First-principles data

r2SCAN predicts that a neutral Si vacancy (site 1 of 2) in ScSi2TaO8 (I-4) (48-atom cell) (remark: doubtful) has a computed widest band gap in the vicinity of the Fermi level of 2.346 eV.
r²SCANh gives a Na substitutional on Ca in cubic pyrochlore calcium pyrotantalate (substituted fraction x = 1/8) a computed widest band gap in the vicinity of the Fermi level of 2.983 eV, a computed ε(lowest unoccupied) − ε(highest occupied) of 0.901 eV, a total spin magnetic moment of the cell of 1 μ_B and a maximum site-projected spin moment of 0.454 μ_B.
HSE06 predicts that the neutral S vacancy (site 3 of 3) in Ba6S5Te (C2/m, monoclinic) (36-atom supercell) (remark: doubtful: the moment doesn't fit the electron count, so bands are partly filled on this k-mesh) has a computed widest band gap in the vicinity of the Fermi level of 1.639 eV, a computed ε(lowest unoccupied) − ε(highest occupied) of 0.000 eV, a total spin magnetic moment of the cell of 0.976 μ_B and a maximum site-projected spin moment of 0.028 μ_B.
HSE03 predicts that Cs2PtF4Cl2 (I4/mmm, tetragonal) has a computed widest band gap in the vicinity of the Fermi level of 3.251 eV and a computed ε(lowest unoccupied) − ε(highest occupied) of 3.251 eV.
HSE06 gives a neutral Ir-on-Ge antisite in CuIrGeS4 (Imma) (28-atom cell) a computed widest band gap in the vicinity of the Fermi level of 1.479 eV and a computed ε(lowest unoccupied) − ε(highest occupied) of 0.000 eV.
HSE06 gives a neutral F interstitial in MoO3 (Pnna) (32-atom cell) a computed widest band gap in the vicinity of the Fermi level of 2.267 eV and a computed ε(lowest unoccupied) − ε(highest occupied) of 0.000 eV. When undoped MoO3 (Pnma) is measured, the band gap is 2.9 eV (crystalline).
mBEEF gives ZnIn2SSe3 (P1) a computed widest band gap in the vicinity of the Fermi level of 1.772 eV and a computed ε(lowest unoccupied) − ε(highest occupied) of 1.772 eV.
HISS predicts that a C substitutional on P in FrNa2P (Pmmn, orthorhombic) (substituted fraction x = 1/8) (remark: doubtful: the moment doesn't fit the electron count, so bands are partly filled on this k-mesh) has a computed widest band gap in the vicinity of the Fermi level of 0.500 eV, a computed ε(lowest unoccupied) − ε(highest occupied) of 0.000 eV, a total spin magnetic moment of the cell of 1.25 μ_B and a maximum site-projected spin moment of 1.008 μ_B.
HSE06 predicts that Zn4S3Se (R3m, rhombohedral) has a computed widest band gap in the vicinity of the Fermi level of 2.737 eV and a computed ε(lowest unoccupied) − ε(highest occupied) of 2.737 eV.
B1WC gives Nb substituting for Al in delafossite AgAlO2 (R-3m) (1 in 13) a computed widest band gap in the vicinity of the Fermi level of 1.773 eV and a computed ε(lowest unoccupied) − ε(highest occupied) of 0.469 eV. In experiments on undoped AgAlO2 (3-layer polytype, R-3m), the band gap is 3.2 eV (powder, diffuse reflectance).
r2SCAN gives a Cd substitutional on Mg (site 2 of 2) in Mg2Zn5S7 (R3m, rhombohedral) (substituted fraction x = 1/6) a computed widest band gap in the vicinity of the Fermi level of 2.776 eV and a computed ε(lowest unoccupied) − ε(highest occupied) of 2.776 eV.
B3PW91 gives neutral antisite Co on the Sb sublattice in cobalt antimonate (P-31m, trigonal) (27-atom supercell) (remark: not the ground state; doubtful) a computed widest band gap in the vicinity of the Fermi level of 1.435 eV. Experiment gives undoped CoSb2O6 (P42/mnm) an optical gap of 1.82 eV (powder, UV-visible spectroscopy).
RS-DDH gives a neutral Sb-on-As antisite (site 2 of 3) in Ga6As5Sb (Pmm2) (24-atom cell) a computed widest band gap in the vicinity of the Fermi level of 0.714 eV and a computed ε(lowest unoccupied) − ε(highest occupied) of 0.714 eV.
DD-RSH-CAM gives a Pd substitutional on Pb in orthorhombic lead(II) oxide (substituted fraction x = 1/16) a computed widest band gap in the vicinity of the Fermi level of 3.102 eV and a computed ε(lowest unoccupied) − ε(highest occupied) of 3.102 eV. Measurements on undoped PbO (massicot (β), Pbcm) find a band gap of 2.8 eV (approximate value).
r²SCAN+D3(BJ) gives Ga4AlAs2Sb3 (Cm, monoclinic) a computed widest band gap in the vicinity of the Fermi level of 0.442 eV and a computed ε(lowest unoccupied) − ε(highest occupied) of 0.442 eV.
HSE06 gives HfTi5N4O6 (Cm) a computed widest band gap in the vicinity of the Fermi level of 2.882 eV and a computed ε(lowest unoccupied) − ε(highest occupied) of 2.882 eV.
HSE06 gives BaB2HfO6 (R-3, rhombohedral) a computed widest band gap in the vicinity of the Fermi level of 6.555 eV and a computed ε(lowest unoccupied) − ε(highest occupied) of 6.555 eV.
LDA gives a Br substitutional on Se (next to 1 La, 3 Na and 2 Y) in Na2LaYSe4 (P2/m, monoclinic) (substituted fraction x = 1/16) a computed widest band gap in the vicinity of the Fermi level of 1.790 eV and a computed ε(lowest unoccupied) − ε(highest occupied) of 0.000 eV.
HSE06 gives the neutral O vacancy (5-fold site) in CsSr2Nb3O10 (P4/mmm, tetragonal) (32-atom supercell) (remark: doubtful: the k-mesh, or the interpolation on it, may be too coarse) a computed widest band gap in the vicinity of the Fermi level of 2.644 eV, a total spin magnetic moment of the cell of 0.500 μ_B and a maximum site-projected spin moment of 0.173 μ_B.
rSCAN predicts that a F substitutional on O (6-fold site) in lanthana (C2/m, monoclinic) (-1% (11-20) epitaxial strain, dopant fraction 1/18) has a computed widest band gap in the vicinity of the Fermi level of 3.937 eV and a computed ε(lowest unoccupied) − ε(highest occupied) of 0.000 eV. Experiment gives undoped La2O3 (P-3m1) a band gap of 6.0 eV (indirect, approximate).
RS-DDH predicts that a Rh substitutional on Cd in cinnabar-type cadmium telluride (P3121, trigonal) (substituted fraction x = 1/12) (remark: doubtful: the run may have ended in a false, metastable or unconverged electronic or spin state) has a computed widest band gap in the vicinity of the Fermi level of 0.427 eV, a computed ε(lowest unoccupied) − ε(highest occupied) of 0.000 eV, a total spin magnetic moment of the cell of 0.004 μ_B and a maximum site-projected spin moment of 0.005 μ_B. When undoped CdTe (phase not stated) is measured, the band gap is 1.5 eV (unstressed).
HSE06+D3(BJ) predicts that a Cd substitutional on Se (site 2 of 2) in 2H ε-gallium selenide (substituted fraction x = 1/16) has a computed widest band gap in the vicinity of the Fermi level of 0.365 eV and a computed ε(lowest unoccupied) − ε(highest occupied) of 0.000 eV. Measurements on undoped GaSe (layered bulk, P-6m2) find a band gap of 2.1 eV (photoluminescence).
DD-RSH-CAM predicts that neutral antisite Sc on the In sublattice (site 2 of 2) in YScIn2N4 (C2/m, monoclinic) (32-atom supercell) has a computed widest band gap in the vicinity of the Fermi level of 2.373 eV and a computed ε(lowest unoccupied) − ε(highest occupied) of 2.373 eV.
HSE06 predicts that a P substitutional on Ga (6-fold site) in Ca2Ga2O5 (Ima2, orthorhombic) (substituted fraction x = 1/8) has a computed widest band gap in the vicinity of the Fermi level of 2.743 eV and a computed ε(lowest unoccupied) − ε(highest occupied) of 2.743 eV.
r²SCAN0+SOC predicts that Ta substituting for Sc (6-fold site) in ScO (R-3m) (3.85% Ta) has a computed widest band gap in the vicinity of the Fermi level of 0.787 eV and a computed ε(lowest unoccupied) − ε(highest occupied) of 0.787 eV.
HSE06 gives a sheet of WMo4S4Se6 a computed widest band gap in the vicinity of the Fermi level of 2.058 eV and a computed ε(lowest unoccupied) − ε(highest occupied) of 2.058 eV.
SCAN0 gives a neutral Bi interstitial in BaRhBiO6 (P312, trigonal) (27-atom supercell) (remark: doubtful) a computed widest band gap in the vicinity of the Fermi level of 1.700 eV and a computed ε(lowest unoccupied) − ε(highest occupied) of 1.700 eV.
HSE06 gives In4Al3Sb7 (Cm, monoclinic) a computed widest band gap in the vicinity of the Fermi level of 1.081 eV and a computed ε(lowest unoccupied) − ε(highest occupied) of 1.081 eV.
HSE06 gives a Sb substitutional on Pb in NaPbIrH6 (F-43m, cubic) (substituted fraction x = 1/4) a computed widest band gap in the vicinity of the Fermi level of 1.421 eV, a computed ε(lowest unoccupied) − ε(highest occupied) of 0.744 eV, a total spin magnetic moment of the cell of 1 μ_B and a maximum site-projected spin moment of 0.215 μ_B.
HSE06 gives an In substitutional on Cu in Cu2CdGeTe4 (I-42m, tetragonal) (substituted fraction x = 1/8) a computed widest band gap in the vicinity of the Fermi level of 0.344 eV and a computed ε(lowest unoccupied) − ε(highest occupied) of 0.000 eV.
PBEsol+D3(BJ) gives neutral Cu in an interstitial position in Al5P2Sb3 (I-4m2, tetragonal) (50-atom supercell) a computed widest band gap in the vicinity of the Fermi level of 0.655 eV and a computed ε(lowest unoccupied) − ε(highest occupied) of 0.000 eV.
r²SCANh gives the neutral vanadium vacancy in scheelite-type yttrium orthovanadate (24-atom supercell) a computed widest band gap in the vicinity of the Fermi level of 1.938 eV, a computed ε(lowest unoccupied) − ε(highest occupied) of 0.000 eV, a total spin magnetic moment of the cell of 5 μ_B and a maximum site-projected spin moment of 1.157 μ_B. As measured, undoped YVO4 (I41/amd) has an optical gap of 3.7 eV (powder, 295 K, inflection point of the photoluminescence excitation edge).